Formula  Symmetry  Case  Functional  Remark  V/N [A^3/atom]  measured
ScBN2  P-6m2  -  LDA  doubtful: it relaxed to a cell whose proportions differ from the given one's by over 8%  12.5  -
tetragonal CGe2Si  P-4m2, tetragonal  (100)-plane biaxial strain: -1%  LAK  -  16.6  -
rhombohedral Ni4AgCuSn2 intermetallic  R-3m, rhombohedral  (0001)-plane biaxial strain: +1.6%  r²SCAN  -  13.9  -
α-ZrSi  Pnma  -  r²SCAN  -  17.7  volume = 17.41 Å³/atom (diffraction)